* orthorhombic O3Sr2Zn in Pnma: r2SCAN mean Bader basin volume (Sr) 16.3 Å³, mean Bader basin volume (Zn) 10.4 Å³, mean Bader basin volume (O) 14.9 Å³
* BaHgGa2Cl8 in R-3: r²SCAN+rVV10 quadrupole coupling size (Ga) 23.8 MHz, highest NQR line (Ga) 11.9 MHz
* ScNbZn4 in F-43m: r2SCAN interband ε2 (0.5 eV) 49, interband ε2 (0.75 eV) 41, interband ε2 (1 eV) 28, interband ε2 (1.25 eV) 22, interband ε2 (1.5 eV) 28, interband ε2 (2 eV) 20
* AuCu3-type Bi3La: r²SCAN+rVV10 bulk modulus 59 GPa
* delta-tungsten mononitride: r2SCAN bulk modulus 402 GPa; vs measured: bulk modulus = 342 GPa (powder, hydrostatic volume compression)
* Bi6TaO12 in R-3: r2SCAN plasma frequency 1.46 eV, rms Fermi velocity 1.51 ×10⁵ m/s, resistivity times mean free path 40.0 ×10⁻¹⁶ Ω m², lowest plasma frequency 0.92 eV, highest plasma frequency 1.66 eV, resistivity times mean free path along best axis 32.1 ×10⁻¹⁶ Ω m²
* rhombohedral CeCu3F12Rb2 in R-3m: r²SCAN+U volume 16.0 Å³/atom
* CsBe2(HPO4)(PO4) in P-1: r2SCAN elastic constant (C44) 46.4 GPa, elastic constant (C55) 50.3 GPa, elastic constant (C66) 34.2 GPa, elastic constant (C14) 0.8 GPa, elastic constant (C15) 8.0 GPa, elastic constant (C16) 4.3 GPa
* tetragonal Ge2Ni2PdPt in P4mm: r2SCAN interband ε2 (0.5 eV) 50, interband ε2 (0.75 eV) 38, interband ε2 (1 eV) 34, interband ε2 (1.25 eV) 40, interband ε2 (1.5 eV) 30, interband ε2 (2 eV) 19
* monoclinic AlKLi4O4 in P2_1/c: r2SCAN hole mass (at 8° from the normal to the ab plane) 3.9 m_e, hole mass (at 8° from a) 5.5 m_e
* Ti5GaSb2 in I4/mcm: r2SCAN electrons per atom (filled shells, Sb 5s) 1.5, band centre from the Fermi level (filled shells, Sb 5s) -10.47 eV, electrons per atom (filled shells, Sb 5p) 3.8, band centre from the Fermi level (filled shells, Sb 5p) -3.84 eV
* HfGa4Al in P21/m: r2SCAN states at the Fermi level per eV per atom of its element (Hf 5d) 0.56, states at the Fermi level per eV per atom of its element (Ga 4s) 0.063, states at the Fermi level per eV per atom of its element (Ga 4p) 0.18, states at the Fermi level per eV per atom of its element (Al 3p) 0.14
* tetragonal AlBaSiZn2 in I4mm: r2SCAN mean Bader basin volume (Ba) 25.4 Å³, mean Bader basin volume (Zn) 19.7 Å³, mean Bader basin volume (Al) 16.0 Å³, mean Bader basin volume (Si) 26.5 Å³
* monoclinic Cs2La2S6U in C2/m: r²SCAN+rVV10 energy of formation -2.08 eV/atom
* monoclinic LiMoO7P2 in P2_1: r²SCAN+U electron density of states mass 2.4 m_e, effective density of conduction states at 300 K 9.5e+19 per cm³, distance to the next conduction band of its spin 0.06 eV, distance to the conduction bottom of the other spin 0.07 eV, hole mass 12 m_e, hole density of states mass 12 m_e
* Li2PrIrH8 in P-3m1: r²SCAN shifted to the HSE06 gap refractive index at long wavelengths 2.28, electronic permittivity 5.19, refractive index at 589 nm 2.43, birefringence at long wavelengths 0.046, birefringence at 589 nm 0.017, Abbe number 8.5